Task: estimate the r2SCAN result for gamma-TaNO (+2.4% biaxial strain in (100), no Poisson relaxation).
Answer: static dielectric constant 48.6

Task: estimate the r2SCAN result for CsKLi2Cl4 [Cmmm].
Answer: average high-frequency dielectric constant 2.411 and orientationally averaged refractive index in the long-wavelength limit 1.553

Task: estimate the r2SCAN result for CN [#58] (-3% (010) biaxial strain).
Answer: volume 5.9 Å³ per atom

Task: estimate the PBEsol result for PbWF$_{6}$ [#225] (lattice fixed to that of CaWF$_{6}$) (remark: doubtful: the average over energy may be far from the value at the Fermi level itself, and can even change the other way).
Answer: average DOS within approximately ±0.2 eV of the Fermi level 1.873 states/eV per atom

Q: What does rev-vdW-DF2 give for Se$_{2}$S [#5] (-1.2% (010) biaxial strain)?
A: The volume is 24.6 Å³ per atom.

Q: What does rev-vdW-DF2 give for BaPdInAl$_{2}$ [#107]?
A: The ΔH$_{f}$ is -0.53 eV per atom.

Task: estimate the GW (G₀W₀@HSE06) result for Ba3Sc2Cu2O5S2 [I4/mmm] (-2.25% uniaxial strain along [001], other dimensions held).
Answer: computed min. direct gap 3.265 eV
Measurements on unstrained Ba3Sc2Cu2O5S2 (I4/mmm) find a band gap of 3.27 eV (powder, diffuse reflectance).

Task: estimate the r2SCAN result for BaSr$_{5}$Si$_{2}$O$_{10}$ [#42] (-1.2% (001) biaxial strain).
Answer: lowest q = 0 optical phonon frequency ν$_{opt}$ (minus sign if imaginary) 43.02 cm-1, average high-frequency dielectric constant 3.313 and orientationally averaged refractive index in the long-wavelength limit 1.820